DFT results

[PBEsol] In2GaAsSb2 [Pmn2_1, orthorhombic], uniaxial strain ε = +2.4% along [100]: d_max from As to its first coordination shell = 2.694 angstrom, strain averaged over the two transverse directions = -0.660 %
[MACE-MPA-0 (machine-learned potential)] InGa4BN6 [P3m1, trigonal]: V/N = 11.3 Å³ per atom
[GW (G₀W₀@PBEsol)] rocksalt CaO, under biaxial strain of +1% in the (001) plane: theoretical VBM–CBM gap = 5.91 eV; vs experiment: unstrained CaO (rock-salt, Fm-3m): band gap 7.09 eV
[PBE] GeHf2N4 [I-42d, tetragonal]: elastic modulus C13 = 81.90 GPa, elastic modulus C33 = 257.7 GPa, elastic modulus C44 = 95.37 GPa, Poisson's ratio (Voigt–Reuss–Hill average) = 0.297, longitudinal sound speed in the polycrystalline material = 5.200 km s⁻¹, transverse wave speed c_T in a polycrystalline solid = 2.793 km s⁻¹
[PBEsol] MnSiN2 [Cm, monoclinic], uniaxial strain ε = -4.5% along [001]: V/N = 9.2 Å³ per atom; vs experiment: unstrained MnSiN2 (Pna21): volume 10.83 Å³/atom (diffraction)
[PBEsol+U] SnGeRhVTe6, 2D sheet, in-plane strain: +2.4%, biaxial (remark: doubtful): electron affinity (EA) = 4.47 eV
[PBEsol] ordered Na0.5Li0.5S [P3m1, trigonal], under biaxial strain of +1% in the (0001) plane: ΔE vs. the undeformed cell = 0.863 meV atom⁻¹, direction-averaged in-plane stress σ_ip (positive for tension) = 0.821 GPa
[HSE06] Al3V3N8 [Pm, monoclinic]: theoretical smallest direct gap = 1.627 eV
[r²SCAN] ordered Mg0.25Zn0.75Cl2 [Immm, orthorhombic]: average electron effective mass = 0.39 mₑ
[MACE-MPA-0 (machine-learned potential)] Ni4Au3Ag2Sn3 [P-3m1, trigonal]: formation energy from the elements = -0.05 eV/atom
[PBEsol] InGaO3 [Cm, monoclinic], uniaxial strain ε = +1.5% along [010]: d_max from O to its first coordination shell = 2.203 angstrom, strain averaged over the two transverse directions = -0.443 %
[PBEsol] gamma-Ba4Ta2O9 [P6_3/m, hexagonal], under biaxial strain of -2.4% in the (0001) plane: ΔE vs. the undeformed cell = 9.636 meV atom⁻¹, direction-averaged in-plane stress σ_ip (positive for tension) = -3.778 GPa
[PBEsol] VCr2O6 [P4_2/mnm, tetragonal]: max. atomic spin moment m_s = 2.207 μB
[PBEsol] AgAuCl2 [R-3m, rhombohedral]: V/N = 20.1 Å³ per atom
[PBE] hexagonal close-packed Zr (remark: without LO-TO splitting): top zone-centre optical mode = 146 cm⁻¹
[PBE+U] ReMn2O6 [P4_2/mnm, tetragonal]: V/N = 11.3 Å³ per atom